PBEsol run on Ag4HfMg5 in P4/mmm, no. 123, neutral V_{Hf} center, 40-atom supercell finished: density of states within about 0.4 eV of the Fermi level = 0.440 states/eV per atom
LDA run on TiSc2N3 in I4/mmm, no. 139, P_{N} center (next to 5 Sc and 1 Ti), 1/15 substitution (remark: doubtful: it includes the strain energy of another functional's geometry) finished: substitution energy = 4.57 eV
TASK run on Al2In2PAs3 in P-4m2, no. 115, Sn_{P} center, 1/4 substitution (remark: doubtful: the k-mesh, or the interpolation on it, may be too coarse) finished: net spin moment of the cell = 0.333 μB, largest spin moment on one atom = 0.064 μB
HSE06 run on Ni3In in P63/mmc, (10-10) surface, 13.7 Å film (remark: doubtful) finished: work function = 4.28 eV
r2SCAN run on InCuNi2 in I4/mmm, no. 139, (100) surface plane, 3.8 Å thick film finished: surface energy = 1.57 J/m²
WC run on AuCuAg12 in Cmmm, no. 65 finished: calculated band gap = 0.00 eV
PBEsol run on SnPtPd3Zr4GeSi2 in Cm, no. 8 finished: volume = 19.2 Å³ per atom
PBEsol+D3(BJ) run on ordered Mg0.5Zn0.5Se in P3m1, no. 156, neutral V_{Zn} center (site 3 of 3), 36-atom supercell finished: net spin moment of the cell = 1.978 μB, largest spin moment on one atom = 0.446 μB
r2SCAN run on In3Ga3AsP5 in Pm finished: bulk modulus = 68 GPa
r2SCAN+rVV10 run on CoFe6MnB4 in Cmm2, no. 35, neutral Mn_{B} center (next to 2 B, 2 Co, 4 Fe and 2 Mn), 36-atom supercell, referenced to the pure elements (remark: doubtful: it includes the strain energy of another functional's geometry) finished: formation energy = 2.89 eV
HSE06 run on InAgSeTe in R3m, no. 160 (remark: doubtful: it includes the strain energy of another functional's geometry) finished: formation energy = -0.36 eV per atom
sX-LDA run on PdRb2F6 in Fm-3m, no. 225, (111) surface plane, 4.9 Å thick film finished: ionization energy = 9.73 eV
r2SCAN+rVV10 run on YNi4ZnSn2 in R-3m, (11-20) surface, 10.5 Å film finished: density of states within about 0.2 eV of the Fermi level = 0.592 states/eV per atom
HSE06 run on Rb2K2BeAs2 in R-3m, (11-20) surface, 5.7 Å film finished: mean distance to the nearest neighbour = 2.699 Å, distance between the film's outermost nuclei = 3.486 Å, shortest distance between two atoms = 2.071 Å
r2SCAN run on Sc6SiTe5 in C2/m, no. 12, (010) surface plane, 12.2 Å thick film finished: calculated band gap = 0.00 eV
r2SCAN run on Sr3PdCu in P21/m finished: formation energy = -0.26 eV per atom
HISS run on Nb2ZrHf2S10 in P3m1, no. 156 finished: density of states within about 0.4 eV of the Fermi level = 0.239 states/eV per atom
HSE06 run on Zn6AuPt2 in C2/m, no. 12, (001) surface plane, 15.7 Å thick film (remark: doubtful: it includes the strain energy of another functional's geometry) finished: surface energy = 1.06 J/m²
r2SCAN run on Rb2AuCuTe2 in C2/m, (010) surface, 8.1 Å film finished: surface energy = 0.33 J/m²
MACE-MPA-0 (machine-learned potential) run on Ruddlesden-Popper Al2Sm2SrO7 finished: shear modulus (Hill average) = 103.8 GPa, Young's modulus (Hill average) = 259.6 GPa, elastic constant C11 = 283.9 GPa, elastic constant C12 = 100.6 GPa, elastic constant C13 = 131.6 GPa, elastic constant C33 = 269.0 GPa; vs experimental value: shear modulus = 109.1 GPa (polycrystal, sound velocity), Young's modulus = 252.3 GPa (polycrystal, 94.8% dense, sound velocity)
SevenNet-0 (machine-learned potential) run on Al7P6As in Imm2, no. 44, neutral V_{Al} center (site 2 of 4), 28-atom supercell, referenced to the pure elements finished: formation energy = 3.48 eV
LDA run on Pd2LaMgGe2, (10-10) slab, thickness t ≈ 8 Å (ordered-cell indices) finished: work function = 4.75 eV
HSE06 run on Zn2Cd3S2Se3 in R3m, no. 160, (11-20) surface plane, 8.2 Å thick film finished: surface energy = 0.29 J/m²
HSE06 run on UOTe in P4/nmm, no. 129, S_{O} center, 1/8 substitution (remark: doubtful: it includes the strain energy of another functional's geometry) finished: substitution energy = 4.10 eV
LDA run on Rh7Mg4As6 in Im-3m, no. 229 finished: density of states within about 0.4 eV of the Fermi level = 0.358 states/eV per atom
PET-OMat-S (machine-learned potential) run on Ru6Hf2C in Fm-3m, no. 225 finished: volume = 14.2 Å³ per atom
LDA run on NiFe8Y3 in R-3m, no. 166 finished: density of states within about 0.4 eV of the Fermi level = 0.931 states/eV per atom, spin polarisation near the Fermi level = -46.99 %, largest spin moment on one atom = 2.450 μB
r2SCAN+D4 run on HgIn4Se3 in Pmn2_1, no. 31 finished: density of states within about 0.4 eV of the Fermi level = 0.070 states/eV per atom
PBEsol run on Pt2GeSi2 in P2_1/m, no. 11 finished: lattice constant a = 5.968 Å, lattice constant b = 3.602 Å, lattice constant c = 7.870 Å, density = 10.20 g/cm³, mean distance to the nearest neighbour = 2.410 Å, β of the conventional cell = 92.52 °
EAM (force field) run on CuPdNi2Mg4 in C2/m, no. 12 (remark: doubtful: this method may have relaxed the cell to another structure than the given one) finished: energy of mixing from Mg4Pd3Cu and Mg4Ni3Cu in the R-3m structure = 0.333 meV/atom
MACE-MPA-0 (machine-learned potential) run on ordered Ge0.75Si0.25 in I-42d, no. 122, (110) surface plane, hydrogen-terminated film, 7.9 Å thick finished: surface energy relative to the bulk and H2 molecules = 0.248 J/m²
r2SCAN run on Ag6TeO8 in R-3, no. 148 finished: density of states within about 0.4 eV of the Fermi level = 0.365 states/eV per atom